Calculated properties

[PBE+D3(BJ)] Hf2Se3Te [#164], P-3m1 ordering, 12% unlike pairs: formation energy from the elements = -1.2 eV per atom
[LDA] BaCu2Se2 [#139]: shear modulus (VRH average) = 30.03 GPa, Young's modulus (Voigt–Reuss–Hill average) = 79.34 GPa, c11 = 130.7 GPa, c12 = 34.07 GPa, c13 = 55.19 GPa
[MACE-MPA-0+D3(BJ) (machine-learned potential)] scandium tantalate (ScTaO4) [#15]: mean atomic volume = 11 Å³/atom
[r2SCAN+rVV10] Cu2FeTiSe4 [#121]: largest local magnetic moment (spin contribution) = 3.294 μ_B
[r2SCAN+D3(BJ)] Mo2SSe3 [#164], +0.75% biaxial strain parallel to (0001): lattice parameter a = 3.290 Å, lattice constant c = 25.61 Å, ρ = 6.376 g/cm³, avg. NN distance rNN = 2.491 Å, minimum distance from Mo to its nearest neighbors = 2.422 Å, longest Mo–neighbour distance in the first coordination sphere = 2.531 Å
[PET-MAD-S 1.6 (machine-learned potential)] Li2Ca2SbAs [#25]: formation energy from the elements = -1.0 eV per atom
[SCC-DFTB+LJ (tight binding)] C, sheet, +0.8% biaxial strain in its plane: softest optical mode frequency at q = 0 (negative if unstable) = 793.4 cm⁻¹
[SevenNet-l3i5 (machine-learned potential)] Pb3Sn [R3m]: softest optical mode frequency at q = 0 (negative if unstable) = 16.38 cm⁻¹
[MACE-MPA-0+D3(BJ) (machine-learned potential)] K2ClBr [#166]: softest optical mode frequency at q = 0 (negative if unstable) = 83.75 cm⁻¹
[PBE+U] NaNiTeO4 [#74]: mean atomic volume = 13 Å³/atom
[SevenNet-l3i5+D3(BJ) (machine-learned potential)] magnesium oxide (MgO) [#136], uniaxial strain ε = +2% along [001]: mean atomic volume = 12 Å³/atom [expt.: unstrained MgO (Fm-3m): volume 9.33 Å³/atom (298 K, diffraction)]
[GGA-PBEsol] Ga4Al3As6P [I-4m2]: ρ = 4.446 g/cm³, avg. NN distance rNN = 2.438 Å, lattice parameter a = 3.991 Å, lattice constant c = 39.42 Å, mean bond length between the P site and its 4 nearest neighbours = 2.395 Å
[GGA-PBEsol] Cs2Pb2Br3Cl3 [#166], biaxially strained by +2% in the (0001) plane, cell otherwise fixed: ΔE vs. the undeformed cell = 3.945 meV/atom, average in-plane stress (tensile positive) = 0.915 GPa
[GGA-PBE] Ga5NP2As2 [#160]: formation energy from the elements = -0.2 eV per atom
[GGA-PBEsol] Pd2TeSe3 [#4]: D(E) averaged from about 0.4 eV below to about 0.4 eV above EF = 0.562 states/eV per atom
[r²SCAN] CdHgZn3Se5 [#44]: electron band mass = 0.08 m_0
[MACE-MPA-0 (machine-learned potential)] Nb12Pt2AgAl [#10]: formation energy from the elements = -0.2 eV per atom
[PET-OMat-S (machine-learned potential)] Cu15Al4 [#123], +3% biaxial strain parallel to (001): ΔE vs. the undeformed cell = 4.948 meV/atom, average in-plane stress (tensile positive) = 1.736 GPa
[GGA-PBE] BeMg3O4 [#8]: mean bond length between the Mg site and its 4 nearest neighbours = 1.973 Å
[PET-OMAD-S (machine-learned potential)] YScAl2N4 [#12] (remark: without LO-TO splitting): highest Γ-point phonon frequency = 667 cm⁻¹
[RPBE+U] Mn2PCl [#156], antiferromagnetic order between adjacent (11-20) planes: net spin moment = 0.0 μB/atom
[GGA-PBEsol] trigonal magnesium arsenide: ρ = 3.523 g/cm³, avg. NN distance rNN = 2.664 Å, lattice parameter a = 4.259 Å, lattice constant c = 6.683 Å, mean bond length between the As site and its 7 nearest neighbours = 2.752 Å [expt.: a = 4.26, c = 6.738 Å (hexagonal high-temperature modification); Mg3As2 (phase not stated): density 3.148 g/cm³ (298 K)]
[GGA-PBE] Ga5AlP6 [P31m] (remark: doubtful: it includes the strain energy of another functional's geometry): formation energy from the elements = -0.4 eV per atom
[GGA-PBE] Mg3ZnO4 [#65], uniaxial strain ε = +1% along [100]: ΔE vs. the undeformed cell = 0.678 meV/atom, longitudinal stress in uniaxial tension (+) or compression (−) = 2.407 GPa
[SevenNet-0 (machine-learned potential)] IrCo3GeSi3 [#146], uniaxial strain ε = +3% along [11-20]: mean atomic volume = 12 Å³/atom
[GGA-PBE] Ag2Cu3NiSn2 [Pm], -3% uniaxial strain along [010]: lattice parameter a = 5.690 Å, b-axis lattice constant = 4.308 Å, lattice constant c = 5.884 Å, ρ = 9.099 g/cm³, avg. NN distance rNN = 2.664 Å, minimum distance from Ni to its nearest neighbors = 2.651 Å
[GGA-PBE] GaAs, sheet: avg. NN distance rNN = 2.369 Å, thickness excluding van der Waals radii = 0.000 Å, lattice parameter a = 4.103 Å, mean bond length between the As site and its 3 nearest neighbours = 2.369 Å
[LDA] WMoSe4 [#187], biaxially strained by +2.25% in the (0001) plane, cell otherwise fixed: calculated energy gap = 0.7 eV [expt.: Mo0.5W0.5Se2 (monolayer, P63/mmc): optical gap 1.57 eV (monolayer, 300 K, photoluminescence)]
[revTPSS] MnGeSb2TeSe4 [#8]: net spin moment = 0.6 μB/atom
[HSE06] BaCaHf2O6 [#123]: calculated minimum direct band gap = 5.572 eV
[GGA-PBE] CoCuSi2 [#31]: mean atomic volume = 13 Å³/atom
[GLLB-SC] Ge2As2Te5 [#164], +1.2% biaxial strain parallel to (0001): calculated energy gap = 0.5 eV